DFT results

According to HSE06, Sr2TiOsO6 in Fm-3m has a volume of 12 Å³/atom.
At the PBEsol+DMFT level, Sc3CoIn2 in P4/mmm (at p = 10 GPa) shows a largest lasting moment of a d shell in the paramagnet of 0.316 μB, a largest instantaneous moment of a d shell of 1.445 μB and a mass enhancement of the quasiparticles of 1.203.
According to PET-OMAD-S (machine-learned potential), Lu5BiTe4 in Immm (remark: doubtful: it relaxed to a cell whose proportions differ from the given one's by over 8%) has a formation energy of -1.0 eV/atom.
According to LDA, CdAl2B6 in P6/mmm has a density of states within about 0.2 eV of the Fermi level of 0.100 states/eV per atom.
According to r2SCAN, calcium zirconate (CaZrO3) in Cmcm has a formation energy of -3.6 eV/atom. When CaZrO3 (Pnma) is measured, the formation enthalpy is -1766.9 kJ/mol (298 K).
At the r2SCAN level, LuTiZr6 in P-6m2 shows a formation energy of 0.0 eV/atom.
At the MS1 level, Mg2Zn3S5 in I-4m2 (in the unit cell of Mg2Cd3S5) shows a hole mass (harmonic mean over directions) of 0.559 m_e.
According to RPA@r2SCAN, CaAl2S4 in I422 has a formation energy of -1.7 eV/atom.
According to PBEsol, TaPd2Ni in I4/mmm has a density of states within about 0.2 eV of the Fermi level of 0.389 states/eV per atom, a mean Fermi velocity of 4.642 10⁵ m/s, a shear modulus (Hill average) of 103.6 GPa, a Young's modulus (Hill average) of 271.9 GPa, an elastic constant C11 of 326.2 GPa and an elastic constant C12 of 216.8 GPa.
According to r2SCAN, Rh2Ni in C2/m (in the unit cell of Co2Ni) has a magnetic moment of 0.4 μB/atom.
At the vdW-DF-cx level, Rh4CuZnGa2 in P4/mmm (ordering with P4/mmm symmetry, 100% of pairs unlike) shows a density of states within about 0.4 eV of the Fermi level of 0.664 states/eV per atom.
According to AM05, MgCd2Zn2O5 in Cm has a formation energy of -1.5 eV/atom.
At the PET-OMat-S (machine-learned potential) level, Rb2UBr6 in Fm-3m (+3% isotropic strain within the (001) plane) shows a volume of 41 Å³/atom.
At the HSE06 level, BaZrN2 in P4/nmm (under uniaxial strain of +1.5% in the [001] direction) shows a lattice constant a of 4.134 Å, a lattice constant c of 8.530 Å, a density of 5.846 g/cm³, a mean distance to the nearest neighbour of 2.247 Å, a shortest distance from N to its first shell of neighbours of 1.993 Å and a longest distance from N to its first shell of neighbours of 2.200 Å. In experiments on unstrained BaZrN2 (P4/nmm), a = 4.161, c = 8.392 Å (powder, diffraction).
According to MACE-MPA-0 (machine-learned potential), alpha-silver aluminate (under uniaxial strain of -2.4% in the [1-100] direction) has an energy relative to the unstrained cell of 5.296 meV/atom and a uniaxial stress, positive in tension of -6.242 GPa.
At the AM05 level, NaCu7O4 in C2/m shows an electron effective mass of 1.56 m_e.
At the PET-OMat-S (machine-learned potential) level, strontium nitride (Sr3N2) in P-3m1 shows a formation energy of -0.5 eV/atom. Experiment gives Sr3N2 (phase not stated) a formation enthalpy of -92 kcal/mol (298 K).
At the LDA level, ScMnCu2 in P4/mmm shows a magnetic moment of 0.5 μB/atom.
According to DSH, beta-tridymite SiO2 in P63/mmc (+1.2% shear strain between [1-100] and [0001]) has a calculated band gap of 10.6 eV. In experiments on unstrained SiO2 (amorphous, fused silica), the band gap is 8.9 eV.
At the PBEsol+D3(BJ) level, La2AgAuO4 in P-1 (under uniaxial strain of -1% in the [010] direction) shows a calculated smallest direct gap of 1.807 eV.
At the LDA level, ZrSnPtSe6 in P3m1 (+3% biaxial strain in the (0001) plane, other dimensions held) shows a density of states within about 0.2 eV of the Fermi level of 0.183 states/eV per atom, an energy relative to the unstrained cell of 20.13 meV/atom and a mean in-plane stress, positive in tension of 4.506 GPa.
According to PBEsol, B7N2P5 in I-4m2 has a calculated band gap of 0.4 eV.
At the PBEsol level, SrFeAl2 in Cmcm (remark: not the ground state) shows a formation energy of -0.1 eV/atom.
At the LAK level, orthorhombic MgSiN2 in Pna21 (at 6 GPa) shows an onset of strong absorption (10 per μm) of 6.592 eV, a reflectance at 589 nm of 10.62 %, a refractive index at 589 nm of 1.967, an extinction coefficient at 589 nm of 0.000, a refractive index at 193 nm of 2.601 and an extinction coefficient at 193 nm of 0.097.
According to r2SCAN+D3(BJ), C2H7N3O2 in P-1 (at 4 GPa) has an electron effective mass of 2.81 m_e.
According to HSE06, Gd3O in P6322 has a calculated band gap of 0.0 eV.
According to r2SCAN+D3(BJ), InSbSe3 in P3m1 has a lattice constant a of 3.997 Å, a lattice constant c of 9.560 Å, a density of 5.946 g/cm³ and a mean distance to the nearest neighbour of 2.755 Å. In experiments on InSbSe3 (α, orthorhombic), the density is 6.16 g/cm³.
According to PBEsol, CrMn3 in Pm-3m has a bulk modulus of 299 GPa.
At the r2SCAN+rVV10+SOC level, C2Br3N in P21/c (at p = 1.5 GPa) shows a hole mass (harmonic mean over directions) of 2.277 m_e.
According to EV93, Mg3STe2 in Imm2 has a calculated band gap of 2.7 eV.
At the OFR2 level, Ge3Bi2Se2Te4 in R3m shows a density of states within about 0.4 eV of the Fermi level of 0.205 states/eV per atom.
According to r2SCAN, RaSr2PdO5 in Immm has a density of states within about 0.2 eV of the Fermi level of 0.225 states/eV per atom.